Simulation summary

* MnCo4Sn6 in Cm, No. 8: r2SCAN (remark: the magnetic order is undecided) largest atomic magnetic moment 4.27 Bohr magnetons, magnetic polarization J 0.00 T, absolute value of the spin polarization at EF 0.00 %, energy of the lowest non-ferromagnetic order relative to the ferromagnetic state -1.6 meV per magnetic atom
* GdMgNi4 in F-43m: r2SCAN largest atomic magnetic moment 7.10 Bohr magnetons, magnetic polarization J 0.88 T, absolute value of the spin polarization at EF 53 %, energy of the lowest non-ferromagnetic order relative to the ferromagnetic state 20 meV per magnetic atom
* CdMnTe2 in R3m, No. 160: r2SCAN+rVV10 largest atomic magnetic moment 4.37 Bohr magnetons, magnetic polarization J 0.00 T, energy of the lowest non-ferromagnetic order relative to the ferromagnetic state -54 meV per magnetic atom
* TaCr in Pm-3m, No. 221: r2SCAN (remark: the magnetic order is undecided) largest atomic magnetic moment 1.12 Bohr magnetons, magnetic polarization J 0.32 T, absolute value of the spin polarization at EF 69 %, energy of the lowest non-ferromagnetic order relative to the ferromagnetic state 0.9 meV per magnetic atom
* Mn3Se2S4 in Pbca, No. 61: HSE06 largest atomic magnetic moment 4.43 Bohr magnetons, magnetic polarization J 0.00 T, energy of the lowest non-ferromagnetic order relative to the ferromagnetic state -63 meV per magnetic atom
* AlCrF6 in Fm-3m, No. 225: r2SCAN+U largest atomic magnetic moment 2.40 Bohr magnetons, magnetic polarization J 0.00 T, energy of the lowest non-ferromagnetic order relative to the ferromagnetic state -1 meV per magnetic atom
* V5S8 (pentavanadium octasulfide) in C2/m, No. 12: r2SCAN largest atomic magnetic moment 1.77 Bohr magnetons, magnetic polarization J 0.00 T, energy of the lowest non-ferromagnetic order relative to the ferromagnetic state -3 meV per magnetic atom [lab value: ordered moment 1.5 μB (for V, neutron diffraction)]
* SmCo4Cu in P-6m2, No. 187: r2SCAN (remark: 4f moments left out) largest atomic magnetic moment 1.77 Bohr magnetons, magnetic polarization J 0.81 T, absolute value of the spin polarization at EF 63.9 %, energy of the lowest non-ferromagnetic order relative to the ferromagnetic state 45 meV per magnetic atom
* Ni2InSbO6 in R3, No. 146: r2SCAN largest atomic magnetic moment 1.62 Bohr magnetons, magnetic polarization J 0.00 T, energy of the lowest non-ferromagnetic order relative to the ferromagnetic state -35 meV per magnetic atom [lab value: ordered moment 1.89 μB (trigonal corundum-related Ni3TeO6 type, for Ni, 1.7 K, neutron powder diffraction)]
* pyroxene CaMnGe2O6: r2SCAN+U largest atomic magnetic moment 4.21 Bohr magnetons, magnetic polarization J 0.00 T, energy of the lowest non-ferromagnetic order relative to the ferromagnetic state -8 meV per magnetic atom [lab value: ordered moment 4.1 μB (for Mn, 1.4 K)]
* Ba2LaCu2TaO8 in P4/mmm, No. 123: HSE06 largest atomic magnetic moment 0.68 Bohr magnetons, magnetic polarization J 0.00 T, energy of the lowest non-ferromagnetic order relative to the ferromagnetic state -134 meV per magnetic atom
* FeAlTiO5 in Cmc21, No. 36: r2SCAN+U largest atomic magnetic moment 3.88 Bohr magnetons, magnetic polarization J 0.00 T, energy of the lowest non-ferromagnetic order relative to the ferromagnetic state -95 meV per magnetic atom
* Co2GaGe in Fm-3m, No. 225: r2SCAN largest atomic magnetic moment 0.83 Bohr magnetons, magnetic polarization J 0.36 T, absolute value of the spin polarization at EF 27 %, energy of the lowest non-ferromagnetic order relative to the ferromagnetic state 50 meV per magnetic atom
* Sc3P2 in Pnma: r2SCAN (remark: the magnetic order is undecided) largest atomic magnetic moment 0.18 Bohr magnetons, magnetic polarization J 0.11 T, absolute value of the spin polarization at EF 14 %, energy of the lowest non-ferromagnetic order relative to the ferromagnetic state 2 meV per magnetic atom
* Ni2V2O7 in P21/c: r2SCAN+U (remark: the magnetic order is undecided) largest atomic magnetic moment 1.69 Bohr magnetons, magnetic polarization J 0.00 T, energy of the lowest non-ferromagnetic order relative to the ferromagnetic state -3 meV per magnetic atom
* Fe7Co in Im-3m, No. 229: r2SCAN largest atomic magnetic moment 2.82 Bohr magnetons, magnetic polarization J 2.55 T, absolute value of the spin polarization at EF 64 %, energy of the lowest non-ferromagnetic order relative to the ferromagnetic state 181.1 meV per magnetic atom